DFT results

A neutral Ti vacancy in a sheet of ZrTi2Se6 (27-atom cell) was studied in AM05 (remark: doubtful), where its EA equals 5.11 eV. Within PET-OMAD-S (machine-learned potential), CaZn2P2 (space group P-3m1) is found to have an atomic volume of 18.5 Å3/atom. Measurements on CaZn2P2 (P-3m1) find a volume of 19.31 Å³/atom (diffraction).